Task: estimate the r2SCAN result for At2 Zn1 (space group I$\bar{4}$2d).
Answer: B$_{0}$ 9 GPa

Task: estimate the r2SCAN result for As3 B2 In2 P1 (space group Cm) ((010) biaxial strain, ε = +1.5%).
Answer: cell length a 13.94 Å, length of lattice vector b 3.724 Å, c-axis lattice parameter 6.856 Å, density 5.231 g/cm^3, nearest-neighbor distance averaged over all atoms 2.229 Å and shortest bond length from In to its first coordination sphere 2.521 Å

Task: estimate the HSE06 result for Mg2Cd5Te7 (space group R3m) (+1.5% biaxial strain in the (0001) plane).
Answer: cell length a 4.692 Å, c-axis lattice parameter 78.19 Å, density 5.026 g/cm^3, nearest-neighbor distance averaged over all atoms 2.831 Å, shortest bond length from Cd to its first coordination sphere 2.845 Å and longest Cd bond length in the first coordination shell 2.860 Å

Q: What does LDA give for C10H10I4N2Pt (space group C2/m)?
A: The calculated minimum direct band gap is 0.397 eV.

Q: What does r²SCAN50 give for C2INO (space group P-1)?
A: The calculated band-gap energy is 5.6 eV.

Q: What does r2SCAN give for As3 Ga1 In7 Sb5 (space group P3m1) (at a pressure of 2 GPa)?
A: The cell volume per atom is 31 Å³/atom.

Task: estimate the PET-OMat-S (machine-learned potential) result for Mo5 W4 (space group P$\bar{3}$m1).
Answer: cell volume per atom 16 Å³/atom

Q: What does PET-OMat-S (machine-learned potential) give for Cu1 P3 Si1 Sn1 (space group Cm)?
A: The lowest optical-branch frequency at the BZ center (negative for an imaginary mode) is 53.59 cm⁻¹.

Q: What does r2SCAN give for Lu1 Sc1 Si1 (space group I4/mmm) ((001) biaxial strain, ε = -3%)?
A: The cell volume per atom is 21 Å³/atom.

Task: estimate the PBEsol result for Mn3 S2 Sn2 (space group R$\bar{3}$m).
Answer: magnetic moment per atom 0.7 μB/atom

Q: What does MS1 give for delafossite LaCuO$_{2}$ (space group R$\bar{3}$m)?
A: The calculated minimum direct band gap is 2.928 eV.

Task: estimate the mBEEF result for WHf2S4Se2 (space group P3m1).
Answer: electronic DOS in a window of about ±0.2 eV centered on the Fermi energy 0.221 states/eV per atom

Task: estimate the EV93 result for As1 B4 P3 (space group I$\bar{4}$2m).
Answer: hole eff. mass (directional harmonic avg.) 0.283 m_e

Task: estimate the SCC-DFTB+LJ (tight binding) result for C$_{18}$H$_{12}$N$_{4}$ (space group P$\bar{1}$) (at a pressure of 1 GPa) (remark: doubtful).
Answer: hole eff. mass (directional harmonic avg.) 2.113 m_e

Task: estimate the PBEsol result for MgPdBN (space group P4/nmm).
Answer: E$_{form}$ -0.6 eV per atom

Q: What does HSE06 give for Mg2Sn5S5Se2 (space group R3m) (-2.4% biaxial strain in the (10-10) plane, other dimensions held)?
A: The electronic DOS in a window of about ±0.4 eV centered on the Fermi energy is 0.042 states/eV per atom.

Task: estimate the PBEsol result for Mo2PtCo5 (space group Amm2).
Answer: E$_{form}$ -0.1 eV per atom

Task: estimate the HSE06 result for Mo1 Ta5 W4 (space group P4/mmm) (remark: without LO-TO splitting).
Answer: highest optical phonon frequency at Γ 232 cm⁻¹

Q: What does PBEsol+D3(BJ) give for As2 Ba2 Cu1 Li1 (space group P$\bar{6}$m2) (remark: doubtful: it includes the strain energy of another functional's geometry)?
A: The E$_{form}$ is -0.9 eV per atom.

Task: estimate the GFN1-xTB (tight binding) result for As5 Ga6 P1 (space group C2).
Answer: B$_{0}$ 58 GPa

Task: estimate the r2SCAN result for monteponite (CdO) ((001) biaxial strain, ε = +0.8%).
Answer: cell volume per atom 13 Å³/atom
As measured, unstrained CdO (Fm-3m) has a volume of 12.94 Å³/atom (diffraction).

Q: What does PET-OMat-S (machine-learned potential) give for Ca2 Ni3 P1 (space group R$\bar{3}$m)?
A: The B$_{0}$ is 92 GPa.

Task: estimate the PBEsol result for S1 Se3 Zn4 (space group P$\bar{4}$3m).
Answer: density 5.095 g/cm^3, nearest-neighbor distance averaged over all atoms 2.380 Å, cell length a 5.571 Å and mean Zn-site bond distance (CN = 4) 2.413 Å

Q: What does LC-ωPBE give for Au1 F6 Ir1 (space group R$\bar{3}$)?
A: The magnetic moment per atom is 0.2 μB/atom.

Q: What does AM05 give for Co1 Fe1 Ni1 Pd1 (space group P2/m) (+1% biaxial strain parallel to (001), zero out-of-plane strain)?
A: The electronic DOS in a window of about ±0.2 eV centered on the Fermi energy is 0.978 states/eV per atom, the mean carrier speed at the Fermi energy is 3.059 10⁵ m/s, the spin polarization P close to the Fermi level is -69.43 % and the largest atomic spin magnetic moment is 2.837 Bohr magnetons.

Task: estimate the r2SCAN result for Cr1 Hf6 Sn2 (space group P$\bar{6}$2m).
Answer: R at 589 nm 48.27 %, refractive index at 589 nm 3.285, refractive index at 193 nm 1.606 and Im(ñ) at 193 nm 2.040

Task: estimate the r²SCAN0 result for Cd1 Mg4 Se8 Zn3 (space group C2).
Answer: calculated band-gap energy 3.8 eV

Task: estimate the rSCAN result for Mg1 Na2 S4 Sn1 (space group P$\bar{4}$2m) (remark: doubtful).
Answer: hole eff. mass (directional harmonic avg.) 1.900 m_e

Q: What does PBEsol+D3 give for C$_{8}$H$_{32}$N$_{4}$O$_{16}$P$_{4}$ (space group I$\bar{4}$) (at a pressure of 2 GPa)?
A: The conduction-band effective mass is 1.13 m_e.

Q: What does HSE06 give for Cd2Zn3Se3Te2 (space group R3m) (at 1 GPa)?
A: The calculated minimum direct band gap is 0.885 eV.

Task: estimate the r2SCAN result for PtAg (space group R-3m) (at 7.5 GPa).
Answer: cell length a 2.766 Å, c-axis lattice parameter 27.99 Å, density 16.27 g/cm^3, nearest-neighbor distance averaged over all atoms 2.766 Å, shortest bond length from Pt to its first coordination sphere 2.766 Å and longest Pt bond length in the first coordination shell 2.822 Å

Q: What does HSE06+D3(BJ) give for C5 P4 (space group R3c)?
A: The E$_{form}$ is 1.3 eV per atom.